Computed values

Compound; Space group; Case; Theory; Result; experimental value
Th₃Ca₂BAs₃; P6₃/mcm; -; r²SCAN; bulk elastic modulus 72 GPa; -
Cu₃GeTa₂NbO₁₁; C222₁; -; r2SCAN+U; cell volume per atom 11.2 Å³/atom; -
stannite-type GaZn₂CuS₄; -; -; r²SCAN; "volumetric mass density 4.27 g cm⁻³; decomposition energy (negative if stable) 3 meV per atom; cohesive energy (E_coh) 3.53 eV atom⁻¹"; -
zinc-blende GaN; F-43m; carriers: holes, per-atom: 0.05; r²SCAN; "r2SCAN-calculated critical temperature for superconductivity at a hole doping level of 0.05 per atom 0.0 K; r2SCAN-based critical temperature for superconductivity in anisotropic theory under p-type doping of 0.05 holes per atom 0.0 K; r2SCAN λep at a hole doping of 0.05 h⁺/atom 0.16; r2SCAN logarithmically averaged phonon energy ħω_log at a doping of 0.05 holes per atom 36.8 meV"; -
indium antimonide-IV; Cmcm; -; the bands' velocities (r2SCAN, with PBEsol's spin-orbit correction); Drude plasma frequency from r2SCAN, SOC-corrected where applicable 6.28 eV; -
NiNaF₅; P2₁2₁2₁; (110) surface plane, no spin; r²SCAN; surface energy 0.22 J/m²; -
GeSi₂; R3̄; temperature: 600, bands: hse06, doping: 21; Boltzmann transport at a constant relaxation time (r2SCAN's bands fitted to HSE06's, with spin-orbit coupling); "thermoelectric power for 10²¹ electrons/cm³ at 600 K assuming a constant relaxation time -105 uV/K; inertial (conductivity) effective mass at 10²¹ electrons/cm³ and 600 K 0.62 m0; Fermi surface complexity factor at an electron concentration of 10²¹ cm⁻³ and 600 K 5.4; doping-optimized n-type power factor at 600 K for a 10 fs scattering time 52.2 μW/(cm K²); maximum n-type power factor along the best axis at 600 K (τ = 10 fs) 62.6 μW/(cm K²); n-type power factor anisotropy at 600 K (best-axis peak over worst-axis value at the same doping) 2.0"; -
Al₃Be₁₆Co₄; P4̄3m; -; r²SCAN; "highest magnetic moment on any atom 0.78 μB; magnetization 0.00 T; energy change from FM to the most stable non-FM ordering -9 meV per magnetic atom"; -
SnGeTeS; R3m; temperature: 300, bands: hse06, carriers: holes, doping: 19; strained cells' stresses (r2SCAN+rVV10); input longitudinal modulus for the AMSET calculation 68 GPa; -
BeZn₄S₅; I4̄m2; (100) surface plane; r²SCAN; surface energy 0.55 J/m²; -
zinc diarsenide; I4₁22; temperature: 300; Boltzmann equation in PET-MAD, on a structure that the potential relaxed and DFT didn't; "directionally averaged lattice contribution to the thermal conductivity at room temperature (MLFF + BTE) 4.08 W/m·K; lattice thermal conductivity along the most conductive direction at room temperature from the Boltzmann transport equation with a machine-learned potential 5.58 W/m·K; lattice thermal conductivity along the least conductive direction at room temperature (BTE, machine-learned potential) 3.33 W/m·K; max-to-min anisotropy ratio of the phonon thermal conductivity at room temperature from BTE calculations with a machine-learned force field 1.67; direction-averaged LTC in the isotopically pure limit at room temperature (MLP-based phonon BTE) 4.12 W/m·K; avg. phonon linewidth/frequency (300 K, BTE, ML potential) 2.09 %"; -
HfGe₃O₈; C2/m; start: r²SCAN, carriers: holes; G0W0@r2SCAN, with spin-orbit coupling where it matters, at 300 K; hole DOS effective mass (G0W0) 1.77 m0; -
MgAl2As2Se; Imm2; -; r2SCAN+rVV10; cell volume per atom 23.8 Å³/atom; -
Sn₂Rb₂S₃; I2₁3; -; PBEsol, with HSE06's band energies; ambipolar mobility 50 cm² V⁻¹ s⁻¹; -
PdFe₃; P4/mmm; -; r²SCAN; cell volume per atom 12.8 Å³/atom; PdFe3 (Pm-3m): volume 13.91 Å³/atom (diffraction)
PbSr₃O; P6₃/mmc; -; r²SCAN; "volumetric mass density 5.69 g cm⁻³; decomposition energy (negative if stable) 29 meV per atom; cohesive energy (E_coh) 3.84 eV atom⁻¹"; -
FeZn₂₀Cu₁₅S₃₆; P3m1; (0001) surface plane; r²SCAN; surface energy 0.48 J/m²; -
technetium triiodide; Pmmn; (011) surface plane; r2SCAN+rVV10; surface energy 0.21 J/m²; -
Re6OsIr; P-3m1; -; r²SCAN; cell volume per atom 14.5 Å³/atom; -
aluminum vanadate; R3̄; -; r2SCAN+rVV10; E_f -2.79 eV atom⁻¹; -
Pd₂CuRb₂S₄; Fmmm; -; r2SCAN+rVV10; "mean free path above which phonons carry half of the heat at room temperature (Boltzmann transport, r²SCAN) 7.3 nm; Γ_4ph/Γ_total of heat-carrying phonons at room temperature (r2SCAN, BTE) 17.0 %"; -
ScTaNbO2N3; Cmc21; -; r2SCAN with the gap of HSE06, with independent particles; "k (film, λ = 248 nm) 1.38; refractive index n of the film at 248 nm 2.77"; -
Y₂Sr₆LiO₉; P3̄1m; -; r²SCAN; "volumetric mass density 5.05 g cm⁻³; decomposition energy (negative if stable) 92 meV per atom; cohesive energy (E_coh) 5.54 eV atom⁻¹; density of states at the Fermi level 0.15 per eV per atom"; -
molybdenum ditelluride; C2/m; -; r2SCAN+D4; "volumetric mass density 7.35 g cm⁻³; decomposition energy (negative if stable) 17 meV per atom; density of states at the Fermi level 0.22 per eV per atom"; MoTe2 (hexagonal, P63/mmc): density 7.7 g/cm³ (298 K)